Calculated properties

Compound & Space group & System & Functional & Volume [Å³/atom] & experimental value \\
\hline
Sc$_{48}$C$_{24}$N & P$\bar{3}$1m & non-spin-polarized & r²SCAN & 17.6 & - \\
Hg2SnSe4 & I-4 & - & r2SCAN+rVV10 & 28.2 & volume 27.55 Å³/atom (diffraction) \\
ZnCu$_{2}$SiSe$_{2}$S$_{2}$ & C2 & - & r2SCAN+rVV10 & 19.2 & - \\
Mn3In2F8 & C2/m & - & r2SCAN+U+rVV10 & 17.8 & - \\